r²SCAN run on CsYTeSe in No. 160, fixed CsAcTeSe cell finished: mean nearest-neighbour (NN) spacing = 3.301 Å, mean bond length between the Y site and its 6 nearest neighbours = 3.139 Å
RPA@r²SCAN run on Li3Cu in No. 225 finished: E_f = 0.0 eV atom⁻¹
HSE run on Ca2LaLu in No. 99 finished: stiffness matrix element C44 = 16.33 GPa, Poisson's ratio νH in the Hill approximation = 0.270, speed of sound (longitudinal, polycrystalline) = 3.059 km/s, transverse elastic wave velocity in the polycrystal = 1.716 km/s, Debye temperature (elastic) = 167.4 K
r²SCAN run on Na2Fe2OTe2 in No. 139 finished: lowest q = 0 optical phonon frequency ν_opt (minus sign if imaginary) = 78.18 cm-1
GGA-PBEsol run on Na2MoO2S2 in No. 15 (remark: doubtful: it relaxed to a cell whose proportions differ from the given one's by over 8%) finished: E_f = -1.4 eV atom⁻¹
r²SCAN run on BaPd2Si in No. 166 (remark: doubtful) finished: c-axis unscreened plasma energy = 1.909 eV
HSE run on InNbO4 in No. 13, 4 GPa finished: unit cell dimension a = 4.819 Å, cell parameter along the b axis = 5.739 Å, c-axis length = 5.106 Å, theoretical density = 6.391 g/cm^3, mean nearest-neighbour (NN) spacing = 1.937 Å, shortest O nearest-neighbour distance = 1.866 Å; vs experiment: InNbO4 (P2/c): a = 4.836, b = 5.771, c = 5.144 Å (powder X-ray diffraction, on the paper's own axes)
PET-MAD-S 1.6 (machine-learned potential) run on HgF2 in No. 62 finished: volume per atom = 13 A^3/atom; vs experiment: HgF2 (Fm-3m): volume = 14.17 Å³/atom (diffraction)
r²SCAN+D3(BJ) run on InAl4GaN6 in No. 8 finished: volume per atom = 11 A^3/atom
HSE run on Cs4H4TeS3 in No. 8, fixed Rb4H4TeS3 cell (remark: without LO-TO splitting) finished: maximum zone-center phonon frequency (no LO-TO splitting) = 4285 cm-1
r²SCAN+D3(BJ)-ATM+SOC run on CsK2SbO4 in No. 121, 5 GPa finished: volume per atom = 19 A^3/atom
r²SCAN run on SnSi5C6 in No. 1 finished: E_f = 0.4 eV atom⁻¹
MN12-SX run on ordered Ga0.5Al0.5N in No. 59 finished: theoretical VBM–CBM gap = 3.9 eV
rSCAN run on Mg2Hg4SeS5 in Cm finished: electron band mass = 0.11 m₀
HSE run on cubic perovskite CsYbCl3, +0.8% strain applied along the [110] axis finished: theoretical lowest direct band-gap energy E_dir = 3.157 eV
r²SCAN run on Co4Pd3Pt in No. 139 finished: electronic density of states near the Fermi level (within about 0.4 eV) = 0.857 states/eV per atom, spin polarization near the Fermi level = -68.90 %, highest Gamma-point phonon wavenumber of the calculated cell = 256.0 cm-1, highest spin magnetic moment among all atomic sites = 2.202 Bohr magnetons
GGA-PBEsol run on Zn2SnSiAs4 in No. 121, -0.8% isotropic strain within the (001) plane finished: lowest q = 0 optical phonon frequency ν_opt (minus sign if imaginary) = 62.83 cm-1
r²SCAN run on YGe2TaO8 in No. 119 finished: electron band mass = 1.78 m₀
GGA-PBEsol run on SrAu2Cd in No. 166 (remark: doubtful) finished: c-axis unscreened plasma energy = 3.822 eV, ρ × λ parallel to the c axis = 27.41 10⁻¹⁶ Ω m²
r²SCAN+rVV10 run on NiTe in No. 166 finished: lowest q = 0 optical phonon frequency ν_opt (minus sign if imaginary) = 73.96 cm-1
PET-OMat-S (machine-learned potential) run on NbZr2TiN4 in No. 25 finished: volume per atom = 11 A^3/atom
HSE06+D3(BJ) run on TaWS3Te in No. 156, +2% strain applied along the [1-100] axis finished: electronic density of states near the Fermi level (within about 0.2 eV) = 0.339 states/eV per atom, total energy per atom referenced to zero strain = 5.066 meV per atom, stress along the uniaxial loading direction (positive for tension) = 4.251 GPa
RS-DDH run on ordered Sr0.25Ca0.75O in No. 221, +2% isotropic strain within the (001) plane finished: theoretical VBM–CBM gap = 5.9 eV
HSE12s run on K2PbSnSb2 in P3m1, on the lattice of K2PbSnAs2 finished: theoretical lowest direct band-gap energy E_dir = 1.228 eV
HSE run on Eu2Mg4AgAu in No. 38 finished: volume per atom = 26 A^3/atom
MACE-MPA-0 (machine-learned potential) run on CsAuZnSe2 in No. 67, strained +2.25% in shear between [001] and [100] finished: total energy per atom referenced to zero strain = 0.520 meV per atom, shearing stress (τ) = 0.237 GPa
r²SCAN-L run on Cd2SSe in P-4m2 finished: volume per atom = 27 A^3/atom
OFR2 run on YZrN2 in P4/mmm finished: E_f = -2.0 eV atom⁻¹
GGA-PBEsol run on LaAuZn2Al in No. 44 finished: lowest q = 0 optical phonon frequency ν_opt (minus sign if imaginary) = 63.74 cm-1, electron-phonon coupling parameter = 0.617, electron mean free path λ (300 K) = 4.409 nm
GGA-PBEsol run on Y2S2Se in No. 71, strained +4.5% in shear between [010] and [100] finished: total energy per atom referenced to zero strain = 4.481 meV per atom, shearing stress (τ) = 1.195 GPa
GGA-PBEsol run on ordered W1.5Mo1.5Al in No. 25 finished: Debye temperature (elastic) = 452.9 K
HSE run on BaAu2Sn2 in No. 11 finished: theoretical VBM–CBM gap = 0.0 eV